- SnNb₂Ca₂Ge [Cmcm]: DFT-PBEsol computed E_g 0.00 eV
- (110) TiCsSeS₂ surface [P1̄], film 3.4 angstroms in thickness: HSEsol (remark: doubtful: the k-mesh, or the interpolation on it, may be too coarse) computed E_g 0.49 eV
- Ti₅Si [Cmmm]: r2SCAN+D3(BJ)-ATM+SOC computed E_g 0.00 eV
- (100) PtCoSr₂O₆ surface [I4/m], film 7.9 angstroms in thickness: DFT-r2SCAN computed E_g 0.00 eV
- Co₃FeSc₂, (101̄0) slab, with a thickness of about 8 Å, orientation given in the ordered crystal's own axes: DFT-HSE06 computed E_g 0.00 eV
- InSiTe₃ [P3̄1m], 2D sheet, 2 layers thick: HSE06+D3 computed E_g 1.29 eV
- Mg6InGa5 [C2/m], (010) surface, 19.3 Å film: DFT-r2SCAN computed E_g 0.00 eV
- (112̄0) V₂CGe surface [P6₃/mmc], film 5.9 angstroms in thickness: HSEsol computed E_g 0.00 eV; vs lab value: bulk V2CGe (MAX phase, P63/mmc): band gap = 0 eV (a metal, no gap)
- Ni₅MgP₂ [Immm]: DFT-HSE06 computed E_g 0.00 eV
- MnFe2PdNi2 [P4mm], (110) surface, 7.4 Å film: DFT-HSE06 computed E_g 0.00 eV
- Bi₃Au₄Na₂Rb₆Sb [Cm]: DFT-HSE06 computed E_g 1.13 eV
- ordered W₀.₅Mo₀.₅S₂ [Pc]: HSE06+D3 computed E_g 1.64 eV; vs lab value: W0.5Mo0.5S2 (alloy, P63/mmc): band gap = 1.4 eV (photoluminescence at ambient conditions)
- (010) Zn₄CdS₃Te₂ surface [Imm2], film 4.1 angstroms in thickness: DFT-PBEsol computed E_g 1.44 eV
- Al₃IrNb₂ [P6₃/mmc]: DFT-PBEsol computed E_g 0.00 eV
- (001) tetragonal cesium superoxide surface, film 7.1 angstroms in thickness: rev-vdW-DF2 computed E_g 0.00 eV
- Cd4S3Te [R3m], (11-20) surface, 8.5 Å film: HISS+SOC computed E_g 2.41 eV